Computed values

compound  space group  case  functional  remark  result  observed
Ba<sub>6</sub>Au<sub>3</sub>Sb<sub>2</sub>As  #15  -  HISS  -  theoretical VBM–CBM gap 1.05 eV  -
ScCoZn  #74  (100)-plane biaxial strain: +2%, cell clamped out of plane  r²SCAN  -  theoretical VBM–CBM gap 0.00 eV  -
Te  Pm-3m  at 6 GPa  GGA-PBEsol  -  N(E) within ~0.2 eV of E<sub>F</sub> 0.495 states/eV per atom; avg. Fermi velocity v<sub>F</sub> 17.11 10⁵ m/s  -
LaSb<sub>2</sub>O<sub>4</sub>Cl  #123  -  LAK  -  mean atomic volume 17.3 Å^3/atom  -
Cs<sub>2</sub>NaFeClF<sub>5</sub>  #107  -  DD-r2SCANH  -  largest atomic spin magnetic moment 4.440 μ_B  -
Pt<sub>3</sub>Si  #12  biaxially strained by +1.5% in the (001) plane  CHGNet 0.3.0 (machine-learned potential)  -  mean atomic volume 15.3 Å^3/atom  -
GeAsSe  #52  biaxially strained by +0.75% in the (001) plane  rev-vdW-DF2  doubtful  directionally averaged hole effective mass (harmonic mean) 0.973 m0  -
Ru<sub>2</sub>NiCuAl<sub>2</sub>  #99  under an applied pressure of 20 GPa  WC  -  mean atomic volume 11.6 Å^3/atom  -
LaCuAg<sub>3</sub>Si<sub>2</sub>  #38  -  SevenNet-l3i5 (machine-learned potential)  -  enthalpy of formation -0.32 eV atom⁻¹  -
Ta4Ir5Bi5  I-4  -  r²SCAN  doubtful: two programs disagree under PBEsol  effective mass of electrons 0.81 m0  -
Pb<sub>2</sub>Zn<sub>5</sub>S<sub>4</sub>Se<sub>3</sub>  #160  -  GGA-PBEsol  -  enthalpy of formation -0.57 eV atom⁻¹  -
Ba<sub>2</sub>SrLu<sub>4</sub>O<sub>9</sub>  #155  -  GGA-PBEsol  -  directionally averaged hole effective mass (harmonic mean) 0.970 m0  -
Zn3HgSe4  Pmm2  Pmm2 order  SevenNet-0 (machine-learned potential)  -  mean atomic volume 25.3 Å^3/atom  -
Cd5Zn2Se2Te5  R3m  +1.6% uniaxial strain along [0001]  r²SCAN  -  energy relative to the unstrained structure 1.459 meV atom⁻¹; uniaxial stress σ (positive in tension) 1.002 GPa  -
Sr<sub>3</sub>Ta<sub>2</sub>O<sub>8</sub>  #166  +2% [1-100] uniaxial strain, lateral dimensions fixed  HSE06@PBE  -  theoretical minimum direct band gap 5.683 eV  -
Pt2CoAl4  P4/mmm  -  MACE-MPA-0 (machine-learned potential)  -  K<sub>0</sub> 157 GPa  -
La2Ag2AlInGa4  Pmm2  -  r²SCAN  -  mean atomic volume 21.5 Å^3/atom  -
AuAlF<sub>5</sub>  #85  -  r2SCAN-L  doubtful: a missing or small moment may come from starting with too little spin, or none  theoretical VBM–CBM gap 0.00 eV  -
Li<sub>3</sub>CrH<sub>6</sub>  #12  -  GGA-PBEsol  doubtful  effective mass of electrons 1.32 m0  -
Y2TaNbO8  P2  -  SevenNet-l3i5 (machine-learned potential)  -  K<sub>0</sub> 133 GPa  -
TiZnAl  #194  -  GGA-PBEsol  doubtful  N(E) within ~0.2 eV of E<sub>F</sub> 0.509 states/eV per atom  -
C<sub>34</sub>H<sub>44</sub>  #2  under an applied pressure of 1.5 GPa  rVV10  doubtful: the cell isn't fully relaxed  theoretical minimum direct band gap 1.373 eV  -
CsTcF6  R-3m  +1.5% biaxial strain in the (0001) plane  GGA-PBEsol  -  energy relative to the unstrained structure 0.108 meV atom⁻¹; average in-plane stress (tensile positive) 0.307 GPa  -
Mn<sub>2</sub>CoPt<sub>2</sub>Pd<sub>3</sub>  #38  -  PET-OMat-S (machine-learned potential)  -  modulus of rigidity (Hill average) 61.69 GPa; isotropic Young's modulus in the Voigt–Reuss–Hill (VRH) scheme 160.9 GPa; isotropic Poisson ratio (VRH) 0.304; longitudinal sound velocity v<sub>l</sub> (polycrystalline) 4.183 km s⁻¹; polycrystalline shear wave velocity 2.220 km s⁻¹; Debye temperature from elastic wave velocities 302.5 K  -
TiSnS2Se2  P-3m1  -  rVV10  -  enthalpy of formation -0.79 eV atom⁻¹  -
3R-tantalum diselenide  -  under an applied pressure of 8 GPa  r2SCAN+D3(BJ)  -  mean atomic volume 19.5 Å^3/atom  TaSe2 (P63/mmc) at ambient pressure: volume = 21.67 Å³/atom (diffraction)
C16H4Cl4N4  P-1  at 0.5 GPa  HSE06+D3  -  mean atomic volume 12.6 Å^3/atom  C16H4Cl4N4 (P-1) at ambient pressure: volume = 12.89 Å³/atom (296 K, diffraction)
Fe<sub>5</sub>Ga<sub>2</sub>Sn  #139  -  r²SCAN  -  magnetic moment 1.45 Bohr magnetons per atom  -
SrGa2P2  P63/mmc  -  PBEsol+D3(BJ)  -  mean atomic volume 21.4 Å^3/atom  -
KCo<sub>2</sub>S<sub>2</sub>  #139  -  PBEsol+DMFT  -  largest screened d-shell local moment in the paramagnetic phase 1.398 μ_B; max. d-shell μ<sub>inst</sub> 1.854 μ_B; quasi-particle mass in units of the bare band mass 3.146  -
Ca<sub>2</sub>ScPt<sub>7</sub>P<sub>3</sub>  #119  -  SG4  -  enthalpy of formation -1.05 eV atom⁻¹  -
Mg<sub>6</sub>FeS<sub>6</sub>O<sub>2</sub>  #139  -  HSE  -  cell length a 6.997 Å; unit-cell edge length c 10.09 Å; volumetric mass density 2.864 g/cm³; ⟨d<sub>NN</sub>⟩ 2.334 Å  -